| Formula | Symmetry | System | Theory | Remark | Result | measured |
|---|---|---|---|---|---|---|
| H2MnAsO5 | C2/c | neutral As-on-Mn antisite, 36-atom cell | r²SCAN+rVV10 | not the ground state | calculated largest eigenvalue gap in the neighborhood of the Fermi level 1.142 eV; calculated energy gap between occupied and unoccupied states 1.142 eV | - |
| Tl2PtCl6 | #225 | Te substituting for Cl, substituted fraction x = 1/24 | HISS | doubtful | calculated largest eigenvalue gap in the neighborhood of the Fermi level 1.376 eV; calculated energy gap between occupied and unoccupied states 1.376 eV; cell spin magnetic moment 1 μ_B; maximum local spin moment 0.470 μ_B | - |
| CdHgZn2Se4 | P-42m | - | hybrid DFT (HSE06) | - | calculated largest eigenvalue gap in the neighborhood of the Fermi level 1.382 eV; calculated energy gap between occupied and unoccupied states 1.382 eV | - |
| AcPtI | - | sheet | hybrid DFT (HSE06) | - | calculated largest eigenvalue gap in the neighborhood of the Fermi level 0.967 eV; calculated energy gap between occupied and unoccupied states 0.967 eV | - |
| CdAs2 | #98 | Sb substituting for As, substituted fraction x = 1/16 | hybrid DFT (HSE06) | - | calculated largest eigenvalue gap in the neighborhood of the Fermi level 0.884 eV; calculated energy gap between occupied and unoccupied states 0.884 eV | undoped CdAs2 (I4122): band gap 0.99 eV (300 K, optical absorption) |
| ordered BaS0.25Se0.75 | #166 | neutral Se antisite on the S site, 32 atoms/cell | AM05 | - | calculated largest eigenvalue gap in the neighborhood of the Fermi level 2.005 eV; calculated energy gap between occupied and unoccupied states 2.005 eV | - |
| ordered Sc0.125In0.75Ga0.125N | #12 | - | HISS | - | calculated largest eigenvalue gap in the neighborhood of the Fermi level 2.070 eV; calculated energy gap between occupied and unoccupied states 2.070 eV | - |
| CrVO4-type InPO4 | #63 | Ga substituting for In, substituted fraction x = 1/8 | hybrid DFT (HSE06) | - | calculated largest eigenvalue gap in the neighborhood of the Fermi level 4.541 eV; calculated energy gap between occupied and unoccupied states 4.541 eV | undoped InPO4 (orthorhombic, Cmcm): band gap 4.5 eV |
| Ca2Ta2O7 | #12 | Hf substituting for Ta, substituted fraction x = 1/6 | DFT-PBEsol | - | calculated largest eigenvalue gap in the neighborhood of the Fermi level 4.506 eV; calculated energy gap between occupied and unoccupied states 0.000 eV | - |
| KICl2 | R-3m | neutral I-on-Cl antisite, 28-atom cell | hybrid DFT (HSE06) | - | calculated largest eigenvalue gap in the neighborhood of the Fermi level 3.140 eV; calculated energy gap between occupied and unoccupied states 3.140 eV | - |
| Ga4Al2P3Sb3 | #156 | - | B3LYP | - | calculated largest eigenvalue gap in the neighborhood of the Fermi level 0.520 eV; calculated energy gap between occupied and unoccupied states 0.520 eV | - |
| Zn2TiO4 | P4322 | - | GAM | - | calculated largest eigenvalue gap in the neighborhood of the Fermi level 2.513 eV; calculated energy gap between occupied and unoccupied states 2.513 eV | Zn2TiO4 (cubic inverse spinel, Fd-3m): optical gap 3.44 eV (direct Tauc plot, phase assigned within multiphase powder, diffuse reflectance Tauc plot) |
| MgO | Fm-3m | Sn substituting for Mg, 1 in 16 | B1WC | - | calculated largest eigenvalue gap in the neighborhood of the Fermi level 3.410 eV; calculated energy gap between occupied and unoccupied states 3.410 eV | undoped MgO (Fm-3m): band gap 7.8 eV (direct) |
| ordered Hf0.5Ti0.5PtSe4 | - | Nb substituting for Pt (site 1 of 2) in a sheet, substituted fraction x = 1/4 | hybrid DFT (HSE06) | - | calculated largest eigenvalue gap in the neighborhood of the Fermi level 1.034 eV; calculated energy gap between occupied and unoccupied states 1.034 eV; cell spin magnetic moment 1 μ_B; maximum local spin moment 0.477 μ_B | - |
| Li2BaAs2 | #139 | - | r²SCAN+D3(BJ)-ATM | - | calculated largest eigenvalue gap in the neighborhood of the Fermi level 0.366 eV; calculated energy gap between occupied and unoccupied states 0.366 eV | - |
| Lu3AlO6 | #148 | - | DFT (r2SCAN) | - | calculated largest eigenvalue gap in the neighborhood of the Fermi level 4.969 eV; calculated energy gap between occupied and unoccupied states 4.969 eV | - |